1. RbB2C6 [Amm2]: PW91 calculated band gap 0.00 eV
2. Sn2LaRbO6 [P4/mmm, #123]: RPBE formation energy -2.00 eV/atom
3. AlGa6P2As5 [Cm, #8], -0.5% uniaxial strain along [100]: HSE06@PBE (remark: doubtful: the k-mesh, or the interpolation on it, may be too coarse) calculated smallest direct gap 1.472 eV
4. ordered W0.5Mo0.5S0.75Se1.25 [Cm, #8], -1% biaxial strain in the (100) plane: PBE+D3(BJ) volume 18.5 Å³/atom
5. GeSn2N4 [P2_1/m, #11], +3% biaxial strain in the (001) plane, other dimensions held: PBE mean distance to the nearest neighbour 1.973 Å, shortest distance from N to its first shell of neighbours 1.871 Å, longest distance from N to its first shell of neighbours 2.105 Å
6. Fe2As [P4/nmm, #129], no spin: PBEsol volume 11.8 Å³/atom [experiment: Fe2As (P4/nmm): volume 13.10 Å³/atom (diffraction)]
7. TlCsGe2Cl6 [P4/mmm, #123]: MACE-MPA-0 (machine-learned potential) lowest optical phonon at the zone centre (negative if imaginary) -135.6 cm⁻¹
8. MoTaS4, ultrathin sheet, +4.5% biaxial strain in its plane: PBE work function 6.09 eV
9. Ru3PbO8 [C2/m, #12]: PBE formation energy -0.94 eV/atom
10. SnBaCO [P3m1, #156], at 2 GPa: PBEsol change in volume -2.620 %
11. ordered Mn3In0.5Ga0.5C [Fm-3m, #225], spins ferromagnetic: LDA density of states within about 0.2 eV of the Fermi level 0.816 states/eV per atom, spin polarisation near the Fermi level -28.31 %, largest spin moment on one atom 1.275 μB
12. InS [Fm-3m, #225]: PBEsol density of states at the Fermi level 0.527 states/eV per atom, mean Fermi velocity 7.557 10⁵ m/s, shear modulus (Hill average) 14.85 GPa, Young's modulus (Hill average) 41.52 GPa, energy relative to the Pnnm structure 83.27 meV/atom, Poisson's ratio (Hill average) 0.398